- CuIn [P4/mmm]: GGA-PBEsol DOS near EF (about ±0.4 eV) 0.343 states/eV per atom
- SnHgLa4Ag2 [Pmmm, orthorhombic]: OFR2 DOS near EF (about ±0.4 eV) 0.947 states/eV per atom
- YSbS3 [P21/m]: HSE formation energy -1.27 eV atom⁻¹
- PdSr2O4 [Pbam, orthorhombic], Cl_O (next to 1 Pd), 1 in 16: r²SCAN net spin magnetic moment per cell 0.998 μ_B, largest atomic spin magnetic moment 0.497 μ_B
- MgBa2S2I2 [I4/mmm, tetragonal]: MACE-MPA-0 (machine-learned potential) shear modulus (VRH average) 18.32 GPa, aggregate Young's modulus Y (VRH) 46.66 GPa, stiffness matrix element C11 66.96 GPa, stiffness matrix element C12 26.98 GPa, stiffness matrix element C13 18.20 GPa, stiffness matrix element C33 52.84 GPa
- Sn4Pb4S4Te3Se [Cm, monoclinic]: PET-OMat-S (machine-learned potential) bulk modulus K 29 GPa
- MnTlCs2Cl6, (110)-oriented film, about 8 Å thick (on the ordered crystal's own axes), with F for the outermost Cl: r²SCAN magnetization M 0.40 μB per atom
- ZnMg5 [R32, rhombohedral], Al_Zn, 1 in 8: r²SCAN DOS near EF (about ±0.4 eV) 0.318 states/eV per atom
- K2TaNbO6 [Fm-3m]: GGA-PBEsol shear modulus (VRH average) 123.9 GPa, aggregate Young's modulus Y (VRH) 307.0 GPa, mixing energy relative to KTaO3 and KNbO3 in the Pm-3m structure 0.371 meV/atom, Poisson's ratio (Voigt–Reuss–Hill average) 0.239, isotropic aggregate VP 7.836 km s⁻¹, transverse elastic wave velocity in the polycrystal 4.592 km s⁻¹
- wurtz-stannite Cu2MgSiS4, Pd_Cu, 1 in 8: HSE computed largest gap near EF 1.479 eV, computed energy separation between the highest filled and lowest empty states 1.414 eV, net spin magnetic moment per cell 1 μ_B, largest atomic spin magnetic moment 0.572 μ_B; vs experimental value: undoped Cu2MgSiS4 (Pmn21): optical gap 3.2 eV (at an unstated temperature, by diffuse reflectance)
- Ga2PtRhTi2 [P-6m2, hexagonal]: GGA-PBEsol DOS near EF (about ±0.4 eV) 0.605 states/eV per atom
- Fe4MnTi [F-43m, cubic], Nb_Ti, 1 in 4: AM05 (remark: doubtful) DOS near EF (about ±0.4 eV) 0.845 states/eV per atom, spin polarisation near the Fermi level 11.03 %, net spin magnetic moment per cell 42.17 μ_B, largest atomic spin magnetic moment 3.360 μ_B
- Zr4Ta2Si5 [C2/m]: r²SCAN formation energy -0.42 eV atom⁻¹
- AlFe2, (0001)-oriented film, about 10 Å thick ({111} on the underlying cubic axes): optB86b-vdW WF 4.08 eV
- Sc5S2 (001) [C2/c, monoclinic], 15.5 Å film: GGA-PBEsol WF 3.36 eV
- PdSi3P4 [I-42m, tetragonal], V_P[0], 32-atom cell: rSCAN (remark: doubtful) net spin magnetic moment per cell 0.185 μ_B, largest atomic spin magnetic moment 0.034 μ_B
- ZnTa8 (100) [I4/mmm, tetragonal], 9.6 Å film: GGA-PBEsol DOS near EF (about ±0.2 eV) 0.845 states/eV per atom
- NiMnSrGe2 (100) [I-4m2, tetragonal], 4.1 Å film: GGA-PBEsol magnetization M 0.73 μB per atom
- BiRhMg2O6 [R3, rhombohedral], V_Bi[0], 40-atom cell, from the pure elements: r2SCAN+SOC (remark: doubtful: it includes the strain energy of another functional's geometry) defect formation energy 5.79 eV
- RuY8 [P-62m, hexagonal], V_Y[0] (14-fold site), 27-atom cell: SCAN+rVV10 DOS near EF (about ±0.4 eV) 1.251 states/eV per atom
- Ti2Cu3Al [P63/mmc], (10-10) surface, 8.5 Å film: r2SCAN+D3(BJ) WF 3.97 eV
- Al3CoRhIr (110) [P4mm, tetragonal], 4.2 Å film: HSEsol computed E_gap 0.00 eV
- TaPt9Ga2 [P4/mmm], neutral N interstitial, 24-atom cell: r²SCAN DOS near EF (about ±0.4 eV) 0.427 states/eV per atom
- BaBi2O4 [C2/m], sheet, 2 layers: HISS+SOC computed smallest direct gap 4.176 eV